Q: What does PBE give for TiZr2Zn (space group R-3m)?
A: The magnetic moment is 0.00 μB per atom.

Task: estimate the LDA result for rhombohedral GeC (space group R-3m, #166).
Answer: formation energy 0.48 eV per atom

Task: estimate the r2SCAN result for MnVP2 (space group P-3m1).
Answer: magnetic moment 0.49 μB per atom

Q: What does PW91 give for C15 ZrMn2?
A: The density of states within about 0.2 eV of the Fermi level is 1.015 states/eV per atom, the spin polarisation near the Fermi level is 41.05 % and the largest spin moment on one atom is 0.858 μB.

Q: What does r2SCAN give for wurtzite AlAs (space group P63mc)?
A: The bulk modulus is 76 GPa.
In experiments on AlAs (F-43m), the bulk modulus is 74 GPa (X-ray diffraction in a diamond anvil cell).

Q: What does CHGNet 0.3.0 (machine-learned potential) give for hexagonal Fe3TlTe3 (space group P6_3/m, #176) (under uniaxial strain of +2.4% in the [0001] direction)?
A: The energy relative to the unstrained cell is 1.048 meV/atom and the uniaxial stress, positive in tension is 0.397 GPa.

Q: What does PBE give for monoclinic YTaO4 (space group P2_1, #4)?
A: The volume is 12.0 Å³ per atom.
When YTaO4 (P2/c) is measured, the volume is 12.22 Å³/atom (diffraction).

Q: What does PBEsol give for MnFeCo3Ni3 (space group R-3m)?
A: The formation energy is 0.00 eV per atom.

Task: estimate the GW (G0W0 from PBE) result for monoclinic Ga4Al2P5As (space group Cm, #8) ((001)-plane biaxial strain: -2%).
Answer: calculated band gap 1.95 eV

Task: estimate the PBEsol result for defect chalcopyrite CdIn2Se4.
Answer: volume 28.0 Å³ per atom

Q: What does PBEsol give for bcc Fe (space group Im-3m, #229)?
A: The magnetic moment is 2.19 μB per atom.
Measurements on Fe (Im-3m) find a saturation moment per atom of 2.218 μB.

Q: What does LDA give for InLiMoO4 (space group Cm)?
A: The calculated band gap is 2.40 eV.

Q: What does PBE give for B1 YSb (pressurized to 4.5 GPa)?
A: The volume is 27.9 Å³ per atom.
Experiment gives YSb (Fm-3m) at ambient pressure a volume of 29.28 Å³/atom (diffraction).

Q: What does PBEsol give for hexagonal CrSi2 (space group P6_422, #181) (under uniaxial strain of -1.2% in the [0001] direction)?
A: The volume is 11.5 Å³ per atom.
Experiment gives unstrained CrSi2 (P6422) a volume of 12.02 Å³/atom (diffraction).

Task: estimate the rev-vdW-DF2 result for W2SSe3 (space group P-3m1) (P-3m1 order with 5% unlike pairs).
Answer: density 8.842 g/cm³, mean distance to the nearest neighbour 2.504 Å, lattice constant a 3.268 Å and lattice constant c 25.86 Å

Task: estimate the PBEsol result for BaSrZr2O6 (space group Amm2) (+1% biaxial strain in the (001) plane).
Answer: volume 14.6 Å³ per atom

Task: estimate the PET-OMat-S (machine-learned potential) result for tetragonal Fe3Ni2 (space group P4/mmm, #123) ((100)-plane biaxial strain: +1.5%).
Answer: energy relative to the unstrained cell 6.089 meV/atom and mean in-plane stress, positive in tension 5.642 GPa

Task: estimate the PBE+rVV10L result for CaSrNb2O6 (space group P4/mmm) (remark: doubtful).
Answer: density of states within about 0.2 eV of the Fermi level 0.250 states/eV per atom

Q: What does EAM (force field) give for trigonal Co2NiCu3 (space group P-3m1, #164)?
A: The elastic constant C44 is 50.79 GPa, the Poisson's ratio (Hill average) is 0.317, the longitudinal speed of sound in a polycrystal is 5.055 km/s, the transverse speed of sound in a polycrystal is 2.619 km/s and the elastic Debye temperature is 387.4 K.

Q: What does PBEsol give for tetragonal ZrO2 (space group P4_2/nmc, #137) (under uniaxial strain of -2% in the [110] direction) (remark: without LO-TO splitting)?
A: The highest zone-center phonon is 655 cm⁻¹.
In the lab, unstrained ZrO2 (tetragonal, P42/nmc) shows a highest zone-centre phonon of 648 cm⁻¹ (powder, Raman spectroscopy).

Q: What does PBE give for tetragonal Ba2TiRuO6 (space group P4/mmm, #123) ((100)-plane biaxial strain: +0.5%)?
A: The density of states within about 0.2 eV of the Fermi level is 0.382 states/eV per atom, the spin polarisation near the Fermi level is 18.77 %, the energy relative to the unstrained cell is 0.444 meV/atom and the mean in-plane stress, positive in tension is 1.319 GPa.

Task: estimate the PBE result for cubic ErS (space group Fm-3m, #225) (under uniaxial strain of +2.4% in the [001] direction) (remark: not the ground state).
Answer: magnetic moment 1.11 μB per atom

Q: What does PBE give for K2AgBi (space group Cmcm)?
A: The longest distance from Bi to its first shell of neighbours is 2.820 Å.

Task: estimate the rev-vdW-DF2 result for 3C-SiC (space group F-43m, #216).
Answer: energy relative to the R3m structure -555.9 meV/atom

Task: estimate the MACE-MPA-0 (machine-learned potential) result for AlB2-type MgB2 (space group P6/mmm, #191).
Answer: volume 9.5 Å³ per atom
When it is measured, the volume is 9.68 Å³/atom (diffraction).

Task: estimate the PBE result for hexagonal Pb3C2Ge (space group P6_3mc, #186).
Answer: volume 24.4 Å³ per atom

Q: What does PBE give for rhombohedral EuPbS2 (space group R-3m, #166) ((0001)-plane biaxial strain: -4.5%)?
A: The volume is 25.2 Å³ per atom.

Q: What does PBE give for monoclinic HfTi3Si2Ge2 (space group Pm, #6) (under uniaxial strain of -2% in the [100] direction)?
A: The volume is 16.0 Å³ per atom.

Task: estimate the LDA result for a freestanding sheet of ScSbSeSTe (strained -1% along both in-plane axes).
Answer: calculated band gap 1.30 eV

Q: What does MACE-MPA-0 (machine-learned potential) give for monoclinic Pt2PdNiSi4 (space group Pm, #6)?
A: The shear modulus (Hill average) is 67.26 GPa and the Young's modulus (Hill average) is 177.4 GPa.

Task: estimate the PBE result for ZnSe (space group P4/nmm) (+1.5% biaxial strain in the (001) plane).
Answer: calculated band gap 1.33 eV
Measurements on unstrained ZnSe (F-43m) find a band gap of 2.71 eV (298 K).

Q: What does PBEsol give for orthorhombic Pt3Zn3Sn2 (space group Pmm2, #25) (under uniaxial strain of -2.4% in the [100] direction, other dimensions fixed)?
A: The mean distance to the nearest neighbour is 2.617 Å, the shortest distance from Sn to its first shell of neighbours is 2.757 Å and the longest distance from Sn to its first shell of neighbours is 3.343 Å.